Calculated properties

Within PBEsol, Pt2Ge3(100) (Pnma, #62) (8.2 Å film) is found to have an E_surf of 1.88 J/m².
Within PBE, MgTe(10-10) (P63mc, #186) (12.0 Å film) is found to have a VBM depth below vacuum of 5.59 eV.
Within PBEsol, cotunnite-type ZrO2(001) (Pnma, #62) (12.9 Å film) is found to have a calculated minimum direct energy gap of 3.460 eV. When bulk ZrO2 (monoclinic, P21/c) is measured, the smallest direct gap is 5.3 eV (electron energy loss spectroscopy).
InBi2SbTe6 (Pm, #6) was studied in RPBE+D3 (remark: doubtful: the gap is so narrow that the bands may be inverted), where its mh* (harmonic average over directions) equals 0.221 m₀.
The (001) surface of FeCo2 (Cmcm) (10.2 Å film) was studied in r2SCAN, where its calculated band-gap energy equals 0.00 eV.
FeIr3 (Pm-3m) was studied in PBE (remark: doubtful), where its density of electronic states g(E) within roughly 0.2 eV on either side of the Fermi level equals 1.115 states/eV per atom and its average Fermi velocity equals 5.147 10⁵ m/s.
fluorite CdF2(110) (Fm-3m, #225) (7.7 Å film) was studied in HSE06@PBE, where its calculated minimum direct energy gap equals 5.052 eV. Experimentally, bulk CdF2 (Fm-3m) has a smallest direct gap of 8.7 eV.
Mo3W4(110) (I4/mmm, #139) (11.1 Å film) was studied in r2SCAN, where its E_surf equals 3.36 J/m².
Within r2SCAN, PtSn3Te8(10-10) (P-3m1, #164) (7.4 Å film) (remark: doubtful: it includes the strain energy of another functional's geometry) is found to have an E_surf of 0.31 J/m².
The (100) surface of NiZnAs2Te2 (Pmn21) (8.7 Å film) was studied in LDA, where its density of electronic states g(E) within roughly 0.2 eV on either side of the Fermi level equals 0.272 states/eV per atom.
Within PBEsol, rock-salt SnAs(110) (6.1 Å film) is found to have a calculated band-gap energy of 0.00 eV.
Within vdW-DF-C09, alpha-MoSi2(110) (I4/mmm, #139) (11.3 Å film) is found to have a total DOS at the Fermi energy of 0.346 states/eV per atom.
A sheet of In3Ga3Se5Te (Cm) (1 layer) was studied in r²SCAN+D3(BJ), where its mean nearest-neighbour (NN) spacing equals 2.522 angstrom, its out-of-plane distance between the outermost atoms equals 5.298 angstrom, its lattice parameter a equals 3.936 angstrom and its lattice constant b equals 20.42 angstrom.
The (11-20) surface of RbLaCl4 (R-3m) (10.2 Å film) was studied in PBE, where its CBM depth below vacuum equals 2.93 eV.
The (11-20) surface of SrGeTeS6 (P312) (6.3 Å film) was studied in PBEsol (remark: doubtful: the cells may differ in a second way, such as a distortion that only some of them made, so their differences needn't come from the stated change), where its calculated band-gap energy equals 1.80 eV.
C11b WSi2(110) (11.4 Å film) was studied in PBE, where its E_surf equals 2.27 J/m².
Within PBE+D3(BJ), a nanosheet of In2SbBi (P4mm, #99) (2 layers) is found to have a mean nearest-neighbour (NN) spacing of 3.009 angstrom, an out-of-plane distance between the outermost atoms of 8.806 angstrom and an average spacing between adjacent layers of 5.069 angstrom.
PbSnZr2Ba4O12 (I4/mmm, #139) was studied in HSE06@PBE, where its calculated band-gap energy equals 2.77 eV.
Neutral Cu_i in AlIn5N2Sb4 (Pm, #6) (24-atom cell) was studied in PBE, where its density of electronic states g(E) within roughly 0.4 eV on either side of the Fermi level equals 0.219 states/eV per atom.
Ti2CaSrO6(100) (I-42m, #121) (8.1 Å film) was studied in MACE-MPA-0+D3(BJ) (machine-learned potential), where its E_surf equals 1.34 J/m².
ZnMgO2 (R-3m, #166) was studied in HSE06, where its calculated minimum direct energy gap equals 4.491 eV. In the lab, ZnMgO2 (alloy, P63mc) shows a band gap of 4.5 eV (film).
A neutral Pb-on-Si antisite (site 5 of 5) in PbSi5C6 (P3m1) (36-atom cell) was studied in r2SCAN, where its calculated widest band gap in the vicinity of the Fermi level equals 0.558 eV and its calculated energy separation between the highest filled and lowest empty states equals 0.558 eV.
PbTaSe2 (P-6m2, #187) was studied in optB88-vdW (remark: doubtful), where its density of electronic states g(E) within roughly 0.4 eV on either side of the Fermi level equals 0.398 states/eV per atom.
Within LDA, W2TaTi (Cmm2, #35) is found to have a lattice parameter a of 3.160 angstrom, a lattice constant b of 4.513 angstrom, a cell parameter along the c axis of 8.923 angstrom, a theoretical density of 15.57 g/cc, a mean nearest-neighbour (NN) spacing of 2.701 angstrom and a separation of the closest pair of atoms of 2.680 angstrom.